Compound	Symmetry	System	Theory	Theoretical E_g^dir [eV]	observed
ordered W0.5Mo0.5STe	-	two-dimensional (2D) nanosheet, in-plane strain: +2.4%, biaxial	HSE06@PBE	1.396	-
chalcopyrite InAgS2	I-42d, tetragonal	-	HSE06@PBE	1.421	band gap = 1.9 eV (chalcopyrite, direct, at unspecified low temperature, electroreflectance)
ordered CdSe0.5Te0.5	P-4m2, tetragonal	-	PBE0	1.829	-
t-ZrO2	-	under biaxial strain of -0.5% in the (001) plane	PBEsol	4.127	ZrO2 (tetragonal, P42/nmc): smallest direct gap = 5.87 eV (film, nanostructure, 5 nm layers in Al2O3 nanolaminate, Al2O3 absorption subtracted, optical transmission and reflection)
β-InSe	-	-	GW (G0W0@PBEsol)	0.919	band gap = 1.27 eV (300 K, optical absorption)
ordered Sn0.5Si0.5O2	Cmmm, orthorhombic	[100] axis strained by +1.6%, remaining dimensions unchanged	PBE0@PBE	4.515	-
ordered Ge0.5Si0.5O2	C2, monoclinic	under biaxial strain of +1.6% in the (001) plane	LDA	4.384	-
Zn3SnO4	Cm, monoclinic	-	LDA	1.417	-
SnBaF6	R-3, rhombohedral	-	PBE	4.977	-
Co4CdCaO8	F-43m, cubic	under biaxial strain of +2% in the (001) plane	PW91	0.671	-
ordered LiTa0.5Nb0.5O3	Cm, monoclinic	-	HSE06@PBE	5.143	-
GeC3O8	C2, monoclinic	-	HSE06	6.314	-
ordered In0.5Al0.5N	P-6m2, hexagonal	at a pressure of 8 GPa	r2SCAN	2.091	In0.5Al0.5N (alloy, wurtzite, P63mc): optical gap = 2.56 eV (film, sputtered on sapphire, degenerate n-type 10^20-10^21 cm-3, Burstein-Moss shifted)
SnHf3O8	Amm2, orthorhombic	-	PBE	3.165	-
Ruddlesden–Popper Nb2SrLi2O7	Cmcm, orthorhombic	under biaxial strain of +1.5% in the (001) plane	HSE06@PBE	3.685	-
NaLaHf2O6	I-42m	+2% uniaxial strain along [001]	PBE	4.204	-